DFT results

Formula	Space group	Case	Theory	Calculated electronic band gap [eV]	expt.
RbGeCl3	P21/m	(100) surface, 5.5 Å film	HSE06@PBE	4.91	bulk RbGeCl3 (P21/m): optical gap 3.9 eV (powder, UV-visible absorption edge)